Calculated properties

CsPbI2Br (Pnma), on the r2SCAN+rVV10 structure
functional: HSE06 with spin-orbit coupling
calculated E<sub>g</sub>^dir: 1.29 eV

B2 thallium(I) bromide
functional: r2SCAN+D3
calculated E<sub>g</sub>^dir: 2.26 eV
measured: smallest direct gap 3.02 eV (CsCl structure, 4.2 K, X6+ to X6-)

HoVO<sub>4</sub> (holmium orthovanadate) (I4<sub>1</sub>/amd)
functional: PBE
C33: 301 GPa
C44: 45.3 GPa
C66: 19.6 GPa
measured: C33 310.5 GPa, C44 48.5 GPa, C66 16.1 GPa

CdSb (cadmium antimonide) (Pbca)
functional: r2SCAN+rVV10, corrected for spin-orbit coupling
E<sub>form</sub>: -0.08 eV/atom
measured: formation enthalpy -14.4 kJ/mol (298 K)

pyrite-type ruthenium(IV) oxide
functional: HSE06
calculated E<sub>g</sub>^dir: 1.46 eV

Na<sub>2</sub>CdGe<sub>2</sub>S<sub>6</sub> (Cc)
functional: r2SCAN0
calculated E<sub>g</sub>^dir: 4.49 eV

alpha-indium(I) chloride
functional: RPBE
remark: it relaxed far from the starting structure
average volume per atom: 46.0 Å^3/atom
measured: volume 29.56 Å³/atom (diffraction)

Ag<sub>5</sub>IO<sub>6</sub> (silver orthoperiodate) (R-3c)
functional: r2SCANh
calculated E<sub>g</sub>: 0.97 eV
measured: band gap 1.4 eV (optical)

hexagonal Laves phase YOs<sub>2</sub>
functional: LAK
Os spin magnetic moment m<sub>s</sub>: 0.54 Bohr magnetons

BaSm<sub>2</sub>ZnO<sub>5</sub> (Pnma)
functional: PBE0
optical dielectric constant: 4.05

hexagonal chromium monohydride (P6<sub>3</sub>/mmc)
functional: BLYP
E<sub>form</sub>: 0.12 eV/atom
measured: formation enthalpy -6 kJ/mol (298 to 423 K)

stibnite antimony sulfide
functional: vdW-DF3-opt2
shear modulus (isotropic average): 17.6 GPa
isotropic Young's modulus: 44.6 GPa
Poisson's ratio (polycrystalline average): 0.269
C11: 38.5 GPa
C12: 18.8 GPa
C13: 15.9 GPa

Li<sub>2</sub>In<sub>2</sub>SiS<sub>6</sub> (Cc)
functional: r2SCANh
average volume per atom: 22.3 Å^3/atom
measured: volume 21.87 Å³/atom (296 K, diffraction)

BiVO2(SeO3)2 (P21/c)
functional: LDA
a-axis length: 6.662 Å
lattice parameter b: 7.036 Å
cell length c: 26.585 Å
lattice angle β: 90.82 degrees

Ag<sub>2</sub>In<sub>2</sub>GeSe<sub>6</sub> (Cc)
functional: HSE06
a-axis length: 12.950 Å
lattice parameter b: 7.630 Å
cell length c: 12.886 Å
lattice angle β: 109.09 degrees
measured: a = 12.692, b = 7.492, c = 12.644 Å (on the paper's own axes)

manganese metasilicate clinopyroxene
functional: revPBE+D3
remark: D3 may have made this false
C33: 228 GPa
C44: 60.0 GPa
C66: 47.0 GPa

rhodochrosite (manganese carbonate) (R-3c)
functional: r2SCAN0
calculated E<sub>g</sub>: 6.84 eV

RbBiGeS<sub>4</sub> (P2<sub>1</sub>/c)
functional: r2SCAN+rVV10
a-axis length: 6.570 Å
lattice parameter b: 6.784 Å
cell length c: 17.804 Å
lattice angle β: 108.32 degrees

OsO<sub>2</sub> (osmium dioxide) (P4<sub>2</sub>/mnm)
functional: BEEF-vdW, with its ensemble's spread
E<sub>form</sub>: -0.86 eV/atom
measured: formation enthalpy -295 kJ/mol, or -1.019 eV/atom (tetragonal, 298 K)

β-sodium disulfide (P6<sub>3</sub>/mmc)
functional: LDA
calculated E<sub>g</sub>^dir: 1.11 eV

Ta<sub>4</sub>AlC<sub>3</sub> (P6<sub>3</sub>/mmc)
functional: vdW-DF2
E<sub>form</sub>: -0.38 eV/atom

rhombohedral potassium iodate (R3m)
functional: HSE06+D3
optical dielectric constant: 3.37

α-anhydrous borax
functional: revTPSS
a-axis length: 6.591 Å
lattice parameter b: 8.730 Å
cell length c: 10.605 Å
interaxial angle alpha: 93.23 degrees
lattice angle β: 94.34 degrees
interaxial angle gamma: 90.75 degrees

α-ZrPt
functional: rev-vdW-DF2
E<sub>form</sub>: -1.13 eV/atom
measured: formation enthalpy -190 kJ/mol, or -0.99 eV/atom